DFT results

In2Al5Sb7 in Imm2 was studied in PBEsol, where its calculated widest gap near the Fermi level equals 0.831 eV and its calculated gap between filled and empty levels equals 0.831 eV. The (001) surface of Y6NiBr10 in P-1 (8.3 Å film) was studied in PBEsol+U, where its electron affinity equals 3.46 eV. Within HSE06, Cd substituting for Si (site 2 of 2) in alpha-Si3N4 in P31c (1 in 12) (remark: doubtful: the moment doesn't fit the electron count, so bands are partly filled on this k-mesh) is found to have a calculated widest gap near the Fermi level of 4.671 eV, a calculated gap between filled and empty levels of 0.000 eV, a net spin moment of the cell of 1 μB and a largest spin moment on one atom of 0.250 μB. Measurements on undoped Si3N4 (P31c) find an optical gap of 5.6 eV (powder, diffuse reflectance edge). Within HSE12s, a (100)-oriented surface of Ga₃Al₂N₂P₃ in I4̄m2 (7.2 Å slab) (remark: doubtful: the cells may differ in a second way, such as a distortion that only some of them made, so their differences needn't come from the stated change) is found to have a calculated smallest direct gap of 1.311 eV. Cr8Sn in I4/mmm was studied in PET-OMat-S (machine-learned potential), where its formation energy equals 0.15 eV per atom. Within PET-OMAD-S (machine-learned potential), SrRuSi₂ in P2₁/m is found to have a shear modulus (Hill average) of 55.93 GPa, a Young's modulus (Hill average) of 142.0 GPa, a Poisson's ratio (Hill average) of 0.269, a longitudinal speed of sound in a polycrystal of 5.729 km/s, a transverse speed of sound in a polycrystal of 3.220 km/s and an elastic Debye temperature of 400.9 K. Within MACE-MPA-0 (machine-learned potential), Ti4Pt3NiGe4 in P-4m2 is found to have a formation energy of -0.79 eV per atom. Se substituting for S in HfZrCS in P-3m1 (1 in 8) was studied in HSE06, where its density of states within about 0.4 eV of the Fermi level equals 0.174 states/eV per atom. Within LDA, gallium substituting for aluminum (GaAl) (3-fold site) in BaSr₄InAl₅ in P6̄m2 (1-in-20 replacement) is found to have a density of states within about 0.4 eV of the Fermi level of 0.598 states/eV per atom. Within BEEF-vdW, cadmium substituting for scandium (CdSc) in Y₂ScRh₃ in P4/mmm (1-in-4 replacement) is found to have a substitution energy of 1.32 eV. Within sX-LDA, a (110)-oriented surface of In₂AsBi in I4̄2d (6.9 Å slab) (remark: doubtful: it includes the strain energy of another functional's geometry) is found to have a surface energy of 0.52 J/m². Rb₄PtAsP in C2/m was studied in MACE-MPA-0 (machine-learned potential), where its transverse speed of sound in a polycrystal equals 1.170 km/s and its elastic Debye temperature equals 114.1 K.